Calculated properties

* Zr8FeRh3 (C222): r2SCAN Curie transition temperature 133 K, magnetic transition temperature from mean-field theory (MFT) 188 K, θ_CW 188 K, energy span of the magnon dispersion 71 meV
* EuWO4 (europium(II) tungstate) (I41/a): r2SCAN+U Curie transition temperature 2.5 K, magnetic transition temperature from mean-field theory (MFT) 3.3 K, θ_CW 3.3 K, energy span of the magnon dispersion 0.39 meV, spin stiffness D 0.96 meV Å², exchange stiffness A 0.03 pJ/m
* Ag3ZrCl2F6 (C2/m): r2SCAN Curie transition temperature 21 K, magnetic transition temperature from mean-field theory (MFT) 34 K, θ_CW 34 K, energy span of the magnon dispersion 49 meV
* ilmenite-type NiMnO3: r2SCAN Curie transition temperature 349 K, magnetic transition temperature from mean-field theory (MFT) 432 K, θ_CW -287 K, energy span of the magnon dispersion 132 meV, spin stiffness D 850 meV Å², exchange stiffness A 7.2 pJ/m [lab value: Curie temperature 164 °C (ilmenite)]
* PbEuBr4 (R-3m): r2SCAN+U Curie transition temperature 2.2 K, magnetic transition temperature from mean-field theory (MFT) 4.5 K, θ_CW 4.5 K, energy span of the magnon dispersion 0.49 meV
* TlCr(PO4)2 (R-3): r2SCAN Curie transition temperature 166 K, spin stiffness D 689 meV Å², exchange stiffness A 1.9 pJ/m
* MgFe2O4 (P4122): r2SCAN Curie transition temperature 703 K, magnetic transition temperature from mean-field theory (MFT) 1020 K, θ_CW -1100 K, energy span of the magnon dispersion 118 meV [lab value: MgFe2O4 (spinel, Fd-3m): Curie temperature 440 °C]
* perovskite-type YRh3B (Pm-3m): r2SCAN Curie transition temperature 95 K, spin stiffness D 324 meV Å², exchange stiffness A 1.0 pJ/m
* Y2CoGa (Amm2): r2SCAN Curie transition temperature 265 K, magnetic transition temperature from mean-field theory (MFT) 372 K, θ_CW 372 K, energy span of the magnon dispersion 208 meV, spin stiffness D 695 meV Å², exchange stiffness A 2.4 pJ/m
* Sc2IrAl3 (P63/mmc): r2SCAN Curie transition temperature 26 K, magnetic transition temperature from mean-field theory (MFT) 36 K, θ_CW 36 K
* NiPt6Sb (Fmmm): r2SCAN Curie transition temperature 95 K, magnetic transition temperature from mean-field theory (MFT) 102 K, θ_CW 102 K, energy span of the magnon dispersion 69 meV
* Ag3MnI2F6 (C2/m): r2SCAN Curie transition temperature 22 K, magnetic transition temperature from mean-field theory (MFT) 26 K, θ_CW 26 K, spin stiffness D 56 meV Å², exchange stiffness A 0.27 pJ/m
* Ag2ScF6 (Pnnm): r2SCAN Curie transition temperature 18 K, spin stiffness D 78 meV Å², exchange stiffness A 0.21 pJ/m
* NbNi4Pd (F-43m): r2SCAN Curie transition temperature 59 K
* EuRhIn (Pnma): r2SCAN+U Curie transition temperature 34 K, magnetic transition temperature from mean-field theory (MFT) 47 K, θ_CW 47 K, energy span of the magnon dispersion 5.5 meV, spin stiffness D 7.9 meV Å², exchange stiffness A 0.33 pJ/m [lab value: Curie temperature 22 K]
* KLiIrBr6 (P-31c): r2SCAN Curie transition temperature 46 K, magnetic transition temperature from mean-field theory (MFT) 64 K, θ_CW 64 K, energy span of the magnon dispersion 50 meV, spin stiffness D 219 meV Å², exchange stiffness A 0.32 pJ/m
* ScVRh4Ga2 (P4/mmm): r2SCAN Curie transition temperature 60 K, magnetic transition temperature from mean-field theory (MFT) 68 K, θ_CW 68 K, energy span of the magnon dispersion 35 meV
* EuAuIn2 (Cmcm): r2SCAN+U Curie transition temperature 28 K, magnetic transition temperature from mean-field theory (MFT) 33 K, θ_CW 33 K, energy span of the magnon dispersion 5.0 meV
* RbAg2ReCl8 (P-1): r2SCAN Curie transition temperature 99 K, magnetic transition temperature from mean-field theory (MFT) 127 K, θ_CW 127 K, energy span of the magnon dispersion 53 meV, spin stiffness D 328 meV Å², exchange stiffness A 0.87 pJ/m
* SrEu2(AsO4)2 (R-3m): r2SCAN+U Curie transition temperature 13 K, magnetic transition temperature from mean-field theory (MFT) 25 K, θ_CW 25 K, energy span of the magnon dispersion 3.4 meV, spin stiffness D 3.1 meV Å²
* CdIrCl6 (C2): r2SCAN Curie transition temperature 106 K, magnetic transition temperature from mean-field theory (MFT) 152 K, θ_CW 152 K, spin stiffness D 356 meV Å², exchange stiffness A 0.73 pJ/m
* Eu6Mg7H26 (C2/m): r2SCAN+U Curie transition temperature 18 K, magnetic transition temperature from mean-field theory (MFT) 27 K, θ_CW 25 K, energy span of the magnon dispersion 3.2 meV, spin stiffness D 4.7 meV Å², exchange stiffness A 0.18 pJ/m
* Zn2FeV3O8 (R-3m): r2SCAN Curie transition temperature 232 K, magnetic transition temperature from mean-field theory (MFT) 387 K, energy span of the magnon dispersion 124 meV, spin stiffness D 918 meV Å², exchange stiffness A 2.5 pJ/m
* Hf6MnSe2 (P-62m): r2SCAN Curie transition temperature 303 K
* K3Mn4F12 (Im-3m): r2SCAN Curie transition temperature 156 K, magnetic transition temperature from mean-field theory (MFT) 238 K, θ_CW 238 K, energy span of the magnon dispersion 56 meV, spin stiffness D 47 meV Å², exchange stiffness A 1.3 pJ/m
* EuRe2O8 (P-3m1): r2SCAN+U Curie transition temperature 0.50 K, magnetic transition temperature from mean-field theory (MFT) 0.65 K, θ_CW 0.65 K, energy span of the magnon dispersion 0.074 meV, spin stiffness D 0.31 meV Å², exchange stiffness A 0.00 pJ/m
* CaIrO3 (R-3c): r2SCAN Curie transition temperature 261 K
* EuAl2As2O7 (R32): r2SCAN+U Curie transition temperature 0.58 K, magnetic transition temperature from mean-field theory (MFT) 0.96 K, θ_CW 0.96 K, energy span of the magnon dispersion 0.10 meV, spin stiffness D 0.21 meV Å², exchange stiffness A 0.00 pJ/m
* Sr3YFe2O9 (P-3m1): r2SCAN Curie transition temperature 270 K, spin stiffness D 347 meV Å², exchange stiffness A 5.1 pJ/m
* Zr4MnIr3 (I4/mmm): r2SCAN Curie transition temperature 389 K, magnetic transition temperature from mean-field theory (MFT) 533 K, θ_CW 533 K, spin stiffness D 403 meV Å², exchange stiffness A 3.5 pJ/m
* cubic potassium hexabromoiridate(IV): r2SCAN Curie transition temperature 143 K, magnetic transition temperature from mean-field theory (MFT) 191 K, θ_CW 191 K
* Sc6VBi2 (P-62m): r2SCAN Curie transition temperature 404 K, magnetic transition temperature from mean-field theory (MFT) 584 K, θ_CW 584 K, energy span of the magnon dispersion 245 meV